Calculated properties

Experiment gives TiOCl (Pmmn) a formation enthalpy of -180 kcal/mol (298 K). TiOCl (Pmmn) was studied in DFT (LDA), where its formation enthalpy equals -2.7 eV/atom.
tetragonal YPO$_{4}$ was studied in SCAN, where its formation enthalpy equals -3.3 eV/atom.
Experimentally, EuCd2P2 (P-3m1) has a saturation moment per atom of 1.38 μB (trigonal CaAl2Si2-type, 1.8 K, magnetometry). Within optB88-vdW, EuCd2P2 (P-3m1) is found to have a magnetic moment of 1.4 μB per atom.
Measurements on AlTa4C3 (P63/mmc) find a highest zone-centre phonon of 685 cm⁻¹ (α, highest Raman-active mode, E1g, Raman spectroscopy). Within rVV10, hexagonal AlTa$_{4}$C$_{3}$ (P6$_{3}$/mmc) (remark: without LO-TO splitting) is found to have a highest optical phonon frequency at Γ of 651 cm-1.
In experiments on Ag2KSbS4 (I-42m), the volume is 25.01 Å³/atom (diffraction). tetragonal Ag$_{2}$KSbS$_{4}$ (I$\bar{4}$2m) was studied in DFT-PBEsol, where its volume per atom equals 25 A^3/atom.
When KSb (P21/c) is measured, the volume is 37.39 Å³/atom (diffraction). Within vdW-DF3-opt2, monoclinic KSb (P2$_{1}$/c) is found to have a volume per atom of 37 A^3/atom.
When ZrIr (Pm-3m) is measured, the volume is 18.26 Å³/atom (diffraction). Within BLYP, ZrIr (Pm-3m) is found to have a volume per atom of 19 A^3/atom.
Measurements on CsGeI3 (R3m) find a band gap of 1.63 eV. Within PBE0, CsGeI3 (R3m) is found to have a calculated minimum direct band gap of 2.05 eV.
In the lab, VCu2RbS4 (Ama2) shows a volume of 22.71 Å³/atom (293 K, diffraction). orthorhombic VCu$_{2}$RbS$_{4}$ (Ama2) was studied in r2SCANh, where its volume per atom equals 23 A^3/atom.
Experimentally, In2BaO4 (P21/c) has a band gap of 2.8 eV (monoclinic, powder, diffuse reflectance). monoclinic In$_{2}$BaO$_{4}$ (P2$_{1}$/c) (geometry: r2SCAN) was studied in r2SCANh, where its calculated minimum direct band gap equals 2.60 eV.
In the lab, C (Fd-3m) shows a bulk modulus of 442 GPa (diamond, isothermal). cubic C (Fd$\bar{3}$m) was studied in PBEsol, Reuss's bound at 300 K, on the crystal relaxed again in that, where its K$_{0}$ equals 435 GPa.
In experiments on NaSi3BO8 (P-1), a = 7.839, b = 12.373, c = 6.807 Å (triclinic feldspar, B ordered in T1o, single crystal, 300 K, C-1 setting, single-crystal X-ray diffraction, on the paper's own axes). Within DFT-PBEsol, NaSi3BO8 (P-1) is found to have a length of lattice vector a of 6.839 Å, a unit-cell parameter b of 7.218 Å, a lattice parameter c of 7.473 Å, a unit cell angle ∠(b, c) of 115.06 °, a lattice parameter β of 100.79 ° and a unit cell angle ∠(a, b) of 107.04 °.
In experiments on HfN (Fm-3m), the formation enthalpy is -373.6 kJ/mol (cubic, 298 K). Within DFT-r2SCAN, rocksalt HfN is found to have a formation enthalpy of -1.9 eV/atom.
In experiments on Na3Sb (P63/mmc), the volume is 29.48 Å³/atom (diffraction). hexagonal Na$_{3}$Sb was studied in optB88-vdW, where its volume per atom equals 29 A^3/atom.
Within MS2, beta1-Ni$_{3}$Si is found to have a magnetic moment of 0.1 μB per atom.
orthorhombic ScSmO$_{3}$ (Pnma) was studied in AM05, where its elastic stiffness constant C$_{33}$ equals 288 GPa, its elastic stiffness constant C$_{44}$ equals 83.6 GPa and its elastic stiffness constant C$_{66}$ equals 103 GPa.
Experimentally, Ba4Ag3Ge20 (Pm-3n) has a = 10.847 Å (clathrate type I, 298 K). Ba4Ag3Ge20 (Pm-3n) was studied in BEEF-vdW, where its length of lattice vector a equals 11.110 Å.
hexagonal Bi$_{5}$Ti$_{3}$Cs (P6/mmm) was studied in vdW-DF-cx, where its length of lattice vector a equals 5.757 Å and its lattice parameter c equals 9.259 Å.
Within HSE06+D3, half-Heusler CoZrSb is found to have a calculated minimum direct band gap of 2.59 eV.
Experiment gives MgB4 (Pnma) a = 5.464, b = 4.428, c = 7.472 Å (diffraction, on the paper's own axes). Within revPBE, orthorhombic MgB$_{4}$ (Pnma) is found to have a length of lattice vector a of 5.507 Å, a unit-cell parameter b of 4.416 Å and a lattice parameter c of 7.478 Å.
Within HSE06+D3, spinel Fe$_{2}$CdO$_{4}$ (Fd$\bar{3}$m) (remark: in its own antiferromagnetic order) is found to have a magnetic moment of 0.0 μB per atom.
In experiments on CdSiP2 (I-42d), the bulk modulus is 97 GPa (chalcopyrite). CdSiP$_{2}$ chalcopyrite was studied in optB88-vdW, where its K$_{0}$ equals 76 GPa.
Within HSEsol, cubic K$_{2}$HgC$_{4}$N$_{4}$ (Fd$\bar{3}$m) is found to have a rigidity modulus μ of the isotropic aggregate of 3.67 GPa, an E$_{iso}$ of 10.3 GPa, an isotropic Poisson's ratio of 0.396, an elastic stiffness constant C$_{11}$ of 22.9 GPa, an elastic stiffness constant C$_{12}$ of 13.3 GPa and an elastic stiffness constant C$_{13}$ of 13.3 GPa.
Measurements on Tl3PS4 (Pnma) find a band gap of 2.2 eV (from P K emission and absorption edges, error 0.3 eV, X-ray emission and absorption). Within vdW-DF-cx, orthorhombic Tl$_{3}$PS$_{4}$ (Pnma) is found to have a calculated electronic band gap of 1.8 eV.
Within MACE-MPA-0 (a learned potential that was trained on PBE), at its own relaxed structure and not DFT's, hexagonal FeGe (P6/mmm) is found to have a formation enthalpy of -0.1 eV/atom.
When Fe2ZnO4 (Fd-3m) is measured, the ordered moment is 4 μB (for Fe, 4.2 K). Within DFT-r2SCAN, spinel Fe$_{2}$ZnO$_{4}$ is found to have a local spin moment on Fe of 3.90 Bohr magnetons and a local spin moment on O of 0.10 Bohr magnetons.
Within LAK, C15 Cr$_{2}$Nb is found to have a local spin moment on Nb of 0.00 Bohr magnetons and a local spin moment on Cr of 2.46 Bohr magnetons.
As measured, RuP2 (Pnnm) has a = 5.117, b = 5.891, c = 2.871 Å (diffraction, on the paper's own axes). marcasite-type RuP$_{2}$ was studied in r2SCAN-L, where its length of lattice vector a equals 5.131 Å, its unit-cell parameter b equals 5.925 Å and its lattice parameter c equals 2.915 Å.
Measurements on GdLiF4 (I41/a) find a bulk modulus of 76 GPa (Birch-Murnaghan fit). scheelite-type GdLiF$_{4}$ was studied in optB88-vdW, where its K$_{0}$ equals 81 GPa.
In experiments on AlAs (F-43m), a = 5.64 Å (zincblende (B3)). Within RPBE, AlAs is found to have a length of lattice vector a of 5.772 Å.
In experiments on CaS (Fm-3m), the formation enthalpy is -480 kJ/mol (298 K). B1 CaS was studied in optB86b-vdW, where its formation enthalpy equals -2.3 eV/atom.
Within DFT-r2SCAN, double perovskite Cs2NaFeCl6 (Fm-3m) is found to have a formation enthalpy of -1.8 eV/atom.